Simulation summary

Al₄Si₇P₅ in P4̄m2, tetragonal | r2SCAN, Reuss's bound at 300 K | r2SCAN-calculated K_Reuss at 300 K 89.6 GPa
barium silicofluoride in R3̄m, rhombohedral | r2SCAN, Reuss's bound at 300 K | r2SCAN-calculated K_Reuss at 300 K 55 GPa
TmNi2Sn in Fm-3m | r2SCAN, Reuss's bound at 300 K | r2SCAN-calculated K_Reuss at 300 K 121.4 GPa
HfMoAl in Cmcm, orthorhombic | r2SCAN, Reuss's bound at 300 K | r2SCAN-calculated K_Reuss at 300 K 155.8 GPa
Hf₄Al₃ in P6/mmm, hexagonal | r2SCAN, Reuss's bound at 300 K | r2SCAN-calculated K_Reuss at 300 K 118.9 GPa
YRu₂B₂ in Fddd, orthorhombic | r2SCAN, Reuss's bound at 300 K | r2SCAN-calculated K_Reuss at 300 K 184.4 GPa
scandium chromate in Ia3̄d, cubic | r2SCAN, Reuss's bound at 300 K | r2SCAN-calculated K_Reuss at 300 K 44.7 GPa
sodium lanthanum sulfide in I4₁/amd, tetragonal | r2SCAN, Reuss's bound at 300 K | r2SCAN-calculated K_Reuss at 300 K 37.8 GPa
ordered Cs₀.₅K₀.₅MgF₃ in Pm3̄m, cubic | r2SCAN, Reuss's bound at 300 K | r2SCAN-calculated K_Reuss at 300 K 68 GPa
SmNbO4 in C2/c | r2SCAN, Reuss's bound at 300 K | r2SCAN-calculated K_Reuss at 300 K 118.4 GPa
PrNi₅ in P6/mmm, hexagonal | r2SCAN, Reuss's bound at 300 K | r2SCAN-calculated K_Reuss at 300 K 144.4 GPa
zinc-blende magnesium selenide | r2SCAN+rVV10, Reuss's bound at 300 K | r2SCAN-calculated K_Reuss at 300 K 50 GPa [measured: MgSe (Fm-3m): bulk modulus = 62.8 GPa (powder, energy-dispersive X-ray diffraction under pressure)]